Simulation summary

At the GGA-PBE level, ZnSnO₃ (zinc tin oxide) (space group R3m, No. 160) shows a calculated band gap of 0.00 eV. In experiments on ZnSnO3 (R-3), the optical gap is 3.7 eV (at an unstated temperature, by optical absorption). At the HSE06@PBE level, a free-standing 2D crystal of Bi₂SeTe₂ (double layer, interlayer rotation 180°, Te at the Se top site) shows a calculated band gap of 1.00 eV. At the HSE level, ScNbO4 (space group Cmmm) shows a calculated band gap of 3.49 eV. Experimentally, ScNbO4 (monoclinic wolframite-type, P2/c) has a band gap of 4.8 eV (powder, UV-vis diffuse reflectance). At the PBE+D3 level, InAlSbAs (space group Pm, No. 6) (superlattice with 1/1 periodicity) shows a calculated band gap of 0.00 eV. At the HSE level, a sheet of Y2Te2Se shows a calculated band gap of 1.40 eV. According to GGA-PBE, MnCoPt₃Ni₃ intermetallic (space group Pmmm, No. 47) (superlattice with 2/2 periodicity) has a calculated band gap of 0.00 eV. At the r²SCAN level, Cu₂CoSn intermetallic (space group Cmcm, No. 63) shows a calculated band gap of 0.00 eV. According to LDA, Sc₂TaNbRu₂Fe₂ (space group Pma2, No. 28) (superlattice with 2/2 periodicity) has a calculated band gap of 0.00 eV. At the GGA-PBE level, HgGeO3 (space group R-3c) shows a calculated band gap of 0.00 eV. At the HSE level, a sheet of Cd2AsBr (two layers, parallel, Cd over Cd) shows a calculated band gap of 0.26 eV. At the HSE level, a free-standing 2D crystal of MoS₂ (molybdenum sulfide) (two monolayers in the same orientation, sulfur above sulfur) shows a calculated band gap of 2.15 eV. According to optB88-vdW, a free-standing 2D crystal of PtNiSe₂ (platinum nickel selenide) (double layer, interlayer rotation 180°, Se at the Ni top site) has a calculated band gap of 0.00 eV. According to TPSS, cubic Ag2O (space group Pn-3m) has a calculated band gap of 0.00 eV. In the lab, it shows a band gap of 1.46 eV (p-type). At the GGA-PBEsol level, In₄N₂SbAs (space group Pmm2, No. 25) (superlattice with 2/2 periodicity) shows a calculated band gap of 0.00 eV. According to GGA-PBE, Cd₃ZnTeSSe₂ (space group Pm, No. 6) (superlattice with 3/3 periodicity) (remark: doubtful: the cells may differ in a second way, such as a distortion that only some of them made, so their differences needn't come from the stated change) has a calculated band gap of 0.47 eV. At the PBE0 level, NaAgIn₂Se₄ (sodium silver indium selenide) (space group Pc, No. 7) (superlattice with 2/2 periodicity) shows a calculated band gap of 2.16 eV.